Calculated properties

Q: What does HSE06 give for Cu2S (P43212)?
A: The theoretical band gap Eg is 1.7 eV.
In experiments on Cu2S (phase not stated), the band gap is 1.2 eV (0 K).

Task: estimate the HSE06 result for Sc2S3 (Fddd).
Answer: theoretical band gap Eg 1.9 eV
In experiments on it, the band gap is 2.8 eV.

Task: estimate the r2SCAN+rVV10 result for ZrGeSb (P4/nmm).
Answer: theoretical band gap Eg 0.0 eV

Q: What does DD-RSH-CAM with spin-orbit coupling give for PbZrO₄ (P2/c)?
A: The theoretical band gap Eg is 4.1 eV.

Q: What does HSE06 give for RuIr₂Te₆ (C2/m)?
A: The theoretical band gap Eg is 0.0 eV.

Task: estimate the HSE06 result for zinc-blende GaN (F-43m).
Answer: theoretical band gap Eg 3.0 eV
Experimentally, GaN (F-43m) has a band gap of 3.3 eV (zincblende, low temperature).

Q: What does HSE06 give for Sr4TiN4 (P-1)?
A: The theoretical band gap Eg is 2.0 eV.

Task: estimate the r²SCAN result for MgAlCrS₄ (Imma).
Answer: theoretical band gap Eg 2.1 eV

Q: What does HSEsol give for Sr₂NiUO₆ (P2₁/c)?
A: The theoretical band gap Eg is 3.3 eV.

Task: estimate the HSE06 result for KSmO₂ (R3̄m) (remark: 4f levels left out).
Answer: theoretical band gap Eg 5.3 eV

Q: What does HSE06 give for Y₂HfO₅ (Cmcm)?
A: The theoretical band gap Eg is 5.8 eV.

Task: estimate the r²SCAN result for ordered Ba₀.₂₅Sr₀.₇₅SnO₃ (Pm).
Answer: theoretical band gap Eg 2.4 eV

Task: estimate the DD-r2SCANH with spin-orbit coupling result for Cd₂GeI₆ (R3̄m).
Answer: theoretical band gap Eg 3.0 eV

Q: What does HSE06 give for phoenicochroite (basic lead chromate)?
A: The theoretical band gap Eg is 3.0 eV.
As measured, Pb2CrO5 (C2/m) has a band gap of 2.4 eV (film, spectral photoconductivity).

Q: What does r²SCAN give for Ru₈Rh (I4/mmm)?
A: The theoretical band gap Eg is 0.0 eV.

Q: What does DD-r2SCANH with spin-orbit coupling give for wurtsalt ZnZrN₂?
A: The theoretical band gap Eg is 3.3 eV.

Q: What does HSE06+D3 give for Cu2CdSiSe4 (Pmn21)?
A: The theoretical band gap Eg is 1.8 eV.

Task: estimate the DD-RSH-CAM with spin-orbit coupling result for SrTiTeO₆ (P312).
Answer: theoretical band gap Eg 6.1 eV

Task: estimate the r2SCAN+rVV10 result for cadmium tetraphosphide (P4₁2₁2).
Answer: theoretical band gap Eg 1.3 eV
Experimentally, CdP4 (P21/c) has a band gap of 0.91 eV.

Q: What does HSE06 give for Li₂MnSnO₄ (Pc)?
A: The theoretical band gap Eg is 2.5 eV.

Task: estimate the r²SCAN result for Sr₂Zn₃In (Cm).
Answer: theoretical band gap Eg 0.0 eV

Q: What does r²SCAN give for BaRhSn₄ (Pmma)?
A: The theoretical band gap Eg is 0.0 eV.

Task: estimate the HSE06 result for BaSr(O2)2 (C2/m).
Answer: theoretical band gap Eg 4.3 eV

Task: estimate the HSE06 result for Ga₄Cr₂O₉ (P3̄c1).
Answer: theoretical band gap Eg 4.9 eV

Task: estimate the TASK result for Lu2TiO5 (Cmcm).
Answer: theoretical band gap Eg 3.7 eV

Q: What does HSE06 give for Ge₃Te₄ (R3m)?
A: The theoretical band gap Eg is 0.0 eV.

Q: What does r2SCAN0 give for Ca₃Ga₄O₉ (Cmm2)?
A: The theoretical band gap Eg is 5.6 eV.

Task: estimate the r²SCAN result for Cs₅Bi₂ (R3̄m) (remark: without spin-orbit coupling).
Answer: theoretical band gap Eg 0.2 eV

Q: What does HSE06 give for LiScSi₂O₆ pyroxene (C2/c)?
A: The theoretical band gap Eg is 7.1 eV.

Q: What does HSE06+D3 give for Cd₂OTe (I4̄2d)?
A: The theoretical band gap Eg is 0.6 eV.

Task: estimate the r2SCAN+rVV10 result for ErBiCl6 (C2) (remark: 4f levels left out).
Answer: theoretical band gap Eg 4.5 eV

Q: What does r²SCAN give for Gd3Pd4Si4 (Immm)?
A: The theoretical band gap Eg is 0.0 eV.